Computed values

Crystal	Symmetry	System	Functional	Remark	Result	measured
4H hexagonal silver	-	(0001) slab, 4.8-Å-thick slab	PET-OMAD-S (machine-learned potential)	-	surface energy 0.97 J m⁻²	Ag (Fm-3m): mean surface energy = 1.14 J/m²
hexagonal Zr$_{3}$O	P6$_{3}$22	-	PBEsol	-	mean atomic volume 17.4 Å^3/atom	Zr3O (R-3c): volume = 17.83 Å³/atom (diffraction)
HfZrGe2O8	C2	In substituting for Ge (site 2 of 2), 1 in 4	PBEsol	doubtful: it relaxed to a cell whose proportions differ from the given one's by over 8%	net spin magnetisation per cell 1 μ_B; maximum spin magnetic moment on a single atom 0.086 μ_B	-
tetragonal CdZn$_{2}$S$_{3}$	I$\bar{4}$m2	(100) slab, 5.9-Å-thick slab	PBE	-	electron affinity (EA) 3.91 eV	-
orthorhombic HgSO$_{4}$ (mercuric sulfate)	Pmn2$_{1}$	(100) slab, 13.1-Å-thick slab	r²SCAN	-	surface energy 0.39 J m⁻²	-
rhombohedral Sc$_{2}$O$_{3}$ (scandium oxide)	R$\bar{3}$c	-	PBEsol	-	mean atomic volume 11.5 Å^3/atom	Sc2O3 (Ia-3): volume = 11.89 Å³/atom (296 K, diffraction)
cubic SnGe	F$\bar{4}$3m	As at the Ge position, 25% As doping	PBE	doubtful	DOS within ~0.4 eV of E$_{F}$ 0.271 states/eV per atom	-
rhombohedral Ge$_{3}$Si$_{3}$N$_{8}$	R$\bar{3}$m	-	r²SCAN	-	a-axis length 5.645 Å; c-axis length 13.82 Å	-
eta-AuSn$_{4}$	Ccce	(110) slab, 5.8-Å-thick slab	PBE	-	work function φ 4.19 eV	-
cubic TaNbTc$_{2}$	Fm$\bar{3}$m	-	PBEsol	doubtful: it includes the strain energy of another functional's geometry	E$_{f}$ -0.43 eV/atom	-
rhombohedral Y$_{2}$ScGaN$_{4}$	R3m	(11$\bar{2}$0) slab, 8.2-Å-thick slab	r2SCAN+rVV10	-	ionization energy 3.25 eV	-
Ge2BiSbTeSe4	Cm	-	r²SCAN	doubtful: it includes the strain energy of another functional's geometry	E$_{f}$ -0.18 eV/atom	-
InN (indium nitride)	-	Hg at the In position, on 1 of 18 sublattice sites	PBEsol	-	substitution energy E$_{sub}$ 3.31 eV	-
Al$_{8}$Te$_{4}$SeS$_{3}$	-	freestanding sheet	MS2	-	electron affinity (EA) 3.78 eV	-
MnP-type palladium monosilicide	-	(010) slab, 3.5-Å-thick slab	PBEsol	-	work function φ 4.66 eV	-
anatase (titanium dioxide)	-	-	SevenNet-l3i5 (machine-learned potential)	-	mean atomic volume 11.7 Å^3/atom	volume = 11.36 Å³/atom (diffraction)